DFT results

ordered In<sub>0.25</sub>Ga<sub>0.75</sub>Te<sub>0.25</sub>Se<sub>0.75</sub> in P3m1 / PET-OMat-S+D3(BJ) (machine-learned potential) / energy of formation: -0.4 eV/atom
SrAl<sub>2</sub>Ga<sub>2</sub> in I4/mmm / DFT-PBE / energy of formation: -0.4 eV/atom
ScAlBr<sub>4</sub>Cl<sub>2</sub> in P-1 / DFT-PBE / energy of formation: -1.5 eV/atom
Sn<sub>2</sub>GeSe<sub>6</sub> in P-31m / DFT (LDA) (remark: doubtful: it includes the strain energy of another functional's geometry) / energy of formation: -0.3 eV/atom
HfMoNi<sub>2</sub>Si<sub>8</sub> in P2/m / PET-OMat-S (machine-learned potential) / energy of formation: -0.3 eV/atom
ordered In<sub>0.75</sub>Ga<sub>0.25</sub>Sb<sub>0.25</sub>P<sub>0.75</sub> in R3m / MACE-MPA-0 (machine-learned potential) / energy of formation: -0.2 eV/atom
MgCd<sub>4</sub>HgSe<sub>6</sub> in Cm / DFT-r2SCAN / energy of formation: -0.8 eV/atom
YGaO3 in R32 / DFT-PBEsol / energy of formation: -2.6 eV/atom
TaMoSe<sub>4</sub> in Cm / r²SCAN+D3(BJ) / energy of formation: -0.8 eV/atom
HgSnNP in P3m1 / DFT-PBE / energy of formation: 0.5 eV/atom
base-centered orthorhombic (BCO) NiTi / DFT-PBE / energy of formation: -0.4 eV/atom; vs measured: NiTi (B2, Pm-3m): formation enthalpy -67 kJ/mol
ordered PbCdSnTe<sub>0.5</sub>Se<sub>2.5</sub> in Cm / DFT-PBEsol / energy of formation: -0.4 eV/atom
Cs<sub>3</sub>BrI<sub>2</sub> in Cmmm / MACE-MPA-0 (machine-learned potential) / energy of formation: -1.7 eV/atom
Ta3VSe8 in C2/m, sheet, 1 layer / PBE+D3(BJ) / energy of formation: -0.6 eV/atom
3R-MoSSe, two-dimensional structure, 1 monolayer / PBE+D2 (remark: doubtful: it includes the strain energy of another functional's geometry) / energy of formation: -0.7 eV/atom
ScAlO<sub>3</sub> in R-3 / SevenNet-0 (machine-learned potential) / energy of formation: -3.3 eV/atom
M-YTaO4 in C2/c / DFT-PBEsol (remark: doubtful: it includes the strain energy of another functional's geometry) / energy of formation: -3.4 eV/atom; vs measured: formation enthalpy -2067 kJ/mol (powder, 298 K, oxide melt solution calorimetry)
HfTi<sub>2</sub>Si<sub>3</sub>C<sub>6</sub> in Cm / DFT-PBE / energy of formation: -0.1 eV/atom
Co<sub>6</sub>Pd in C2/m / MACE-MPA-0 (machine-learned potential) / energy of formation: 0.1 eV/atom
ordered MoS<sub>0.5</sub>SeTe<sub>0.5</sub> in P2<sub>1</sub>/m, two-dimensional structure, 1 monolayer / DFT-r2SCAN (remark: doubtful: it includes the strain energy of another functional's geometry) / energy of formation: -0.7 eV/atom
AlIn<sub>2</sub>Ga<sub>9</sub>Se<sub>3</sub>S<sub>9</sub> in P31m / PBE+D3(BJ) / energy of formation: -0.7 eV/atom
Pb4Sn2S4TeSe in Amm2 / DFT (LDA) (remark: doubtful: it includes the strain energy of another functional's geometry) / energy of formation: -0.5 eV/atom
In<sub>6</sub>Te<sub>2</sub>Se<sub>3</sub>S in Cm / revPBE+D3(BJ) (remark: doubtful: it includes the strain energy of another functional's geometry) / energy of formation: -0.4 eV/atom
Mn<sub>3</sub>Ni<sub>3</sub>AsP<sub>2</sub> in P-6 / MACE-MPA-0 (machine-learned potential) / energy of formation: -0.5 eV/atom
Cd<sub>4</sub>Hg<sub>2</sub>Se<sub>5</sub>S in P3m1 / DFT-PBE / energy of formation: -0.5 eV/atom
Sc<sub>3</sub>BiS<sub>2</sub>Se<sub>2</sub>Te<sub>2</sub>, two-dimensional structure / MACE-MPA-0 (machine-learned potential) / energy of formation: -1.3 eV/atom
ordered Si<sub>0.125</sub>Ge<sub>0.875</sub> in P-43m / DFT-PBEsol / energy of formation: 0.0 eV/atom
ordered NiGe<sub>0.5</sub>Si<sub>0.5</sub> in Pmm2 / MACE-MPA-0 (machine-learned potential) / energy of formation: -0.3 eV/atom
Bi2Sb2SeS3Te2 in Pm / PBE+D3(BJ) / energy of formation: -0.3 eV/atom
Sr<sub>4</sub>Al<sub>6</sub>O<sub>13</sub> in I-43m / PW91 (remark: doubtful: it includes the strain energy of another functional's geometry) / energy of formation: -3.0 eV/atom
GaAlSb2 in Cm / WC (remark: doubtful: it includes the strain energy of another functional's geometry) / energy of formation: 0.0 eV/atom
BaZrTe<sub>6</sub> in Amm2 / PET-OMat-S (machine-learned potential) (remark: doubtful: it includes the strain energy of another functional's geometry) / energy of formation: -0.7 eV/atom